DFT results

Formula & Space group & Case & Theory & Remark & Result & expt. \\
\hline
LiAgGa2S4 & I-42m & +2.4% biaxial strain in the (001) plane & HSE06 & - & calculated E$_g$ 2.39 eV & - \\
AlGaP2O8 & C2 & - & PET-OMAD-S (machine-learned potential) & - & volume per atom 14.7 Å^3/atom & - \\
Na$_2$AgCl$_3$ & Immm & -1% biaxial strain in the (001) plane & rMGGAC & - & calculated smallest valence-to-conduction band gap at the same k-point 3.954 eV & - \\
Mg2TaCu & I4/mmm & - & HSE06 & - & lowest optical phonon frequency at Γ (imaginary shown as negative) 87.28 cm^-1 & - \\
MnCr$_2$SnO$_6$ & R3 & - & r2SCAN+rVV10 & - & volume per atom 10.6 Å^3/atom & - \\
Ga$_2$NP & R3m & +1% uniaxial strain along [1-100] & HISS & - & mean density of states in a window of roughly ±0.2 eV centred on E$_F$ 0.016 states/eV per atom & - \\
Pd3MgIn2 & P-3m1 & - & GGA-PBEsol & - & formation energy from the elements -0.63 eV atom⁻¹ & - \\
Rb$_3$TeH & Pm-3m & - & RS-DDH & - & calculated E$_g$ 4.08 eV & - \\
MoI$_3$ & C2/m & - & rev-vdW-DF2 & - & max. atomic spin moment m$_s$ 2.340 μB & - \\
CoCrN2 & P63mc & on the lattice of CoMoN2 & LDA & - & magnetic moment per atom 0.49 Bohr magnetons per atom & - \\
o-HfO$_2$ & Pca2$_1$ & -3% biaxial strain in the (001) plane, other dimensions held & TPSS & - & calculated smallest valence-to-conduction band gap at the same k-point 4.645 eV & unstrained HfO2 (monoclinic, P21/c): smallest direct gap 5.61 eV (powder, 300 K, diffuse reflectance) \\
NbW & P4/nmm & - & GGA-PBEsol & - & second-order elastic constant C$_{13}$ 166.9 GPa; second-order elastic constant C$_{33}$ 386.8 GPa; second-order elastic constant C$_{44}$ 85.35 GPa; isotropic Poisson ratio (VRH) 0.325; speed of sound (longitudinal, polycrystalline) 5.210 km s⁻¹; shear sound speed (polycrystalline) 2.653 km s⁻¹ & - \\
CaYB$_2$O$_6$ & R-3 & on the lattice of BaYB2O6 & HSE06 & doubtful: the average over energy may be far from the value at the Fermi level itself, and can even change the other way & mean density of states in a window of roughly ±0.2 eV centred on E$_F$ 0.636 states/eV per atom & - \\
Rb$_3$I$_2$Cl & Cmcm & - & HSE06 & - & calculated E$_g$ 4.82 eV & - \\
TiIrRhIn & I-4m2 & - & MACE-MPA-0 (machine-learned potential) & - & polycrystalline shear modulus in the Voigt-Reuss-Hill approximation 79.09 GPa; polycrystalline Young's modulus (Hill) 209.2 GPa; second-order elastic constant C$_{11}$ 258.6 GPa; second-order elastic constant C$_{12}$ 157.2 GPa; second-order elastic constant C$_{13}$ 162.5 GPa; second-order elastic constant C$_{33}$ 289.5 GPa & - \\
ordered Mg$_{0.2}$Hg$_{0.8}$S & I-4m2 & - & GGA-PBEsol & - & formation energy from the elements -0.44 eV atom⁻¹ & - \\